Calculated properties

crystal & symmetry & system & functional & theoretical smallest direct gap [eV] & observed \\
\hline
1T-HfSe2 & P-3m1 & +1.5% biaxial strain in the (0001) plane & PBE & 1.252 & unstrained HfSe2 (1T, P-3m1): smallest direct gap 2.02 eV (reflectivity) \\
Sc2InGaSe6 & R3 & - & GW (G₀W₀@PBE) & 1.545 & - \\
AlAsO4 & I-4 & - & PBE0@PBE & 7.163 & - \\
MgHfSi2O7 & C2 & (010) plane strained biaxially by -1.2% & PBEsol & 4.642 & - \\